Calculated properties

CsH (P63/mmc), (10-10) surface, 11.2 Å film | SCAN+rVV10 (remark: doubtful) | calculated direct band gap 2.056 eV [experimental value: CsH (Fm-3m): band gap 4.4 eV (at zero pressure)]
MoWCl6Br2 (Imm2) | B3PW91 | calculated VBM–CBM gap 1.4 eV
BaCa4Zn (P4/mmm), neutral boron interstitial defect (B_i), 24-atom cell | r²SCAN | maximum host-atom displacement 0.311 Å
Hf6TiC7 (R-3m), neutral Hf vacancy (site 3 of 3), 42-atom cell | HSE | density of states within about 0.4 eV of the Fermi energy 0.219 states/eV per atom
Mg8Al15Ge (C2) | HSE | density of states within about 0.4 eV of the Fermi energy 0.380 states/eV per atom
(010) Na3Sr2CaSb2Bi surface (Amm2), 20.9 Å film | vdW-DF2 (remark: doubtful: it includes the strain energy of another functional's geometry) | surface energy σ 0.6 J/m²
KNaPH (P3m1) | MACE-MPA-0 (machine-learned potential) | lowest Γ-point phonon frequency excluding acoustic modes (imaginary reported as negative) 79.11 cm⁻¹
MgZr3N4 (I4/mmm), (100) surface, 11.3 Å film | HISS (remark: doubtful: it includes the strain energy of another functional's geometry) | surface energy σ 1.6 J/m²
(001) CoCu3Sn6 surface (P2_1/c), 13.7 Å film | r²SCAN | surface energy σ 0.8 J/m²
Ti2PdAl8 (P4/mmm), magnesium substituting for titanium (Mg_Ti), 1 in 8 | GGA-PBEsol (remark: doubtful) | energy of substitution 1.5 eV
double perovskite Ca2OsInO6, neutral oxygen vacancy defect (v_O) (next to 1 Os), 40-atom cell, from the pure elements | DFT-LDA (remark: not the ground state; doubtful: it includes the strain energy of another functional's geometry) | E_f 5.0 eV
BaSrSiO4 (P21/m), neutral Ba vacancy, 28-atom cell | GGA-PBEsol | total spin moment ms of the cell 2 μB | largest single-site spin moment (m_max) 0.370 μB
Cu3Au-type CrPt3, iridium substituting for platinum (Ir_Pt), 1 in 24 | r2SCAN+rVV10 (remark: doubtful: it includes the strain energy of another functional's geometry) | energy of substitution 0.2 eV
Mn6CN2 (P-31m), neutral H interstitial, 27-atom cell | GGA-PBEsol | density of states within about 0.4 eV of the Fermi energy 0.878 states/eV per atom | spin polarization near EF 11.89 % | total spin moment ms of the cell 31.21 μB | largest single-site spin moment (m_max) 1.682 μB
lanarkite-type dilead molybdate, hydrogen substituting for oxygen (H_O) (site 3 of 4), 1 in 20 | PBE0-1/3 | calculated widest band gap in the vicinity of the Fermi level 3.679 eV | calculated E_gap (HOMO-LUMO) 3.679 eV | total spin moment ms of the cell 1 μB [experimental value: undoped Pb2MoO5 (C2/m): band gap 4.25 eV (single crystal, optical absorption edge)]
TiCo (Pnma), (100) surface, 13.0 Å film | optB88-vdW | density of states within about 0.2 eV of the Fermi energy 0.839 states/eV per atom
Fr2AgSbCl6 (Fm-3m), neutral oxygen interstitial defect (O_i), 30-atom cell | HSE | calculated widest band gap in the vicinity of the Fermi level 1.743 eV | calculated E_gap (HOMO-LUMO) 1.743 eV | total spin moment ms of the cell 2 μB | largest single-site spin moment (m_max) 1.718 μB
(10-10) Y3IrNi2Al3 surface (P-62m), 12.1 Å film | r2SCAN+rVV10 | density of states within about 0.2 eV of the Fermi energy 0.795 states/eV per atom
Ga3Al2As3Sb2 (Cm) | GGA-PBEsol | incompressibility 62 GPa
Sn3Te (P4/mmm), iodine substituting for tellurium (I_Te), 1 in 8 | r2SCAN+D3(BJ) | energy of substitution 0.3 eV
BaY3Ru, (001) thin film, about 13 Å thick (on the ordered crystal's own axes) | r²SCAN | density of states within about 0.2 eV of the Fermi energy 0.997 states/eV per atom
ordered In0.875Al0.125P (Fmm2), neutral oxygen interstitial defect (O_i), 32-atom cell | HSE | calculated widest band gap in the vicinity of the Fermi level 1.698 eV | calculated E_gap (HOMO-LUMO) 1.698 eV
LaPd3In2 (P6_3/mmc) | rev-vdW-DF2 | density of states within about 0.4 eV of the Fermi energy 0.551 states/eV per atom
Sc2Cu2Si3 (P2_1/m) | r²SCAN | unit cell dimension a 3.959 Å | b-axis lattice constant 6.429 Å | length of lattice vector c 8.657 Å